Crystal & Space group & System & Method & Remark & Result & lab value \\
\hline
Pb$_{2}$CdSn$_{2}$S$_{5}$ & R$\bar{3}$m, #166 & (0001)-plane biaxial strain: +0.5% & HSE06 hybrid DFT & - & relative change in the (0001) interplanar spacing -0.503 % & - \\
Hf$_{2}$Zr$_{3}$N$_{4}$ & P$\bar{3}$m1, #164 & (0001)-plane biaxial strain: +3% & r2SCAN meta-GGA & - & a-axis lattice constant 3.317 Å; c-axis length 12.92 Å; density ρ 9.263 g/cm^3; nearest-neighbor distance averaged over all atoms 2.295 Å; smallest first-neighbour distance of hafnium 2.260 Å; longest center-to-vertex distance in the Hf coordination polyhedron 2.294 Å & - \\
C11b MoGe$_{2}$ & - & uniaxial [110] strain of +1.6% & TM & - & V/N 15.0 A^3/atom & unstrained MoGe2 (Pnma): volume = 15.65 Å³/atom (diffraction) \\
h-BN & P63/mmc & - & HSE06@PBE & - & calculated minimum direct band gap 4.851 eV & BN (hexagonal layered, P63/mmc): smallest direct gap = 6.36 eV (film, 300 K, photocurrent excitation spectroscopy) \\
BaBiTe$_{2}$F & C2/m, #12 & - & HSE06+D3(BJ) & - & CBM effective mass 0.61 m_0 & - \\
La$_{2}$PbHfO$_{6}$ & R3, #146 & at the lattice parameters of La$_{2}$PbTiO$_{6}$ & GGA-PBEsol & - & median optical transition energy E$_{med}$ 7.096 eV & - \\
MnSi & P2$_{1}$3, #198 & at the lattice parameters of WSi & WC & - & total magnetic moment per atom 1.01 μ_B/atom & unstrained MnSi (B20, P213): saturation moment per atom = 0.2 μB (spontaneous moment per Mn; helimagnetic in zero field) \\
Bi2AsSeCl & I-4m2 & at 1 GPa & DFT-LDA & - & density of electronic states g(E) within roughly 0.2 eV on either side of the Fermi level 0.138 states/eV per atom & - \\
Pb$_{2}$HgS$_{2}$Te & Cm, #8 & - & CAM-B3LYP & - & calculated energy gap 3.38 eV & - \\
Nb$_{4}$AlC$_{3}$ & P6$_{3}$/mmc, #194 & - & r2SCAN meta-GGA & - & a-axis lattice constant 3.141 Å; c-axis length 24.26 Å; density ρ 6.961 g/cm^3; nearest-neighbor distance averaged over all atoms 2.282 Å & a = 3.13, c = 24.121 Å (powder, X-ray diffraction), density = 7.06 g/cm³ (theoretical density from lattice parameters) \\
CdHg$_{2}$ZnTe$_{4}$ & R3m, #160 & - & PBE0 & - & calculated minimum direct band gap 1.290 eV & - \\
ZrNH & P4$_{2}$/mmc, #131 & - & SevenNet-l3i5 (machine-learned potential) & - & energy relative to the ordered F$\bar{4}$3m structure 170.0 meV/atom & - \\
CdS & R3m, #160 & - & r2SCAN+SOC & - & reciprocal of the direction-averaged inverse hole effective mass 0.407 m_0 & CdS (P63mc): hole mass = 0.8 m_e (300 K) \\
MgY$_{2}$O$_{4}$ & Cmce, #64 & - & HSE06 hybrid DFT & - & calculated minimum direct band gap 5.750 eV & - \\
Ag$_{4}$TeO$_{4}$S & P2$_{1}$3, #198 & external pressure of 20 GPa & HLE16 & - & calculated energy gap 2.12 eV & - \\
C$_{10}$H$_{16}$N$_{2}$O$_{2}$ & P$\bar{1}$, #2 & external pressure of 0.5 GPa & rVV10 & doubtful: the cell isn't fully relaxed; without LO-TO splitting & ω$_{max}$(Γ) 3325 cm^-1 & - \\